| crystal | space group | lab value | functional | volume per atom [A^3/atom] |
|---|---|---|---|---|
| Ru2USi2 | I4/mmm, No. 139 | volume = 17.16 Å³/atom (diffraction) | r²SCAN+rVV10 | 16.4 |
| titanium aluminum carbide 312 MAX phase | - | - | rev-vdW-DF2 | 12.6 |
| tetragonal TlSe | I4/mcm | volume = 28.02 Å³/atom (diffraction) | r²SCANh | 29.2 |
| 1T-chromium ditelluride | - | - | PBE | 26.3 |
| rhombohedral lanthanum aluminate | R-3c, No. 167 | volume = 10.85 Å³/atom (diffraction) | BEEF-vdW | 11.2 |
| ilmenite sodium bismuthate | - | volume = 14.30 Å³/atom (diffraction) | HSE06 | 14.4 |
| YbNaS2 | R-3m, No. 166 | volume = 22.07 Å³/atom (diffraction) | HSEsol | 21.4 |
| dhcp La | P63/mmc | volume = 37.42 Å³/atom (diffraction) | B3LYP | 40.6 |
| CdCu2SiS4 | Pmn2_1, No. 31 | volume = 19.24 Å³/atom (diffraction) | r²SCAN+D4 | 18.9 |
| triclinic copper tungstate | - | volume = 11.02 Å³/atom (diffraction) | r²SCAN+U | 11.1 |
| ZnSc2S4 | Fd-3m | - | optB88-vdW | 20.7 |
| Tl3TaS4 | I-43m | volume = 28.20 Å³/atom (diffraction) | PBEsol | 27.4 |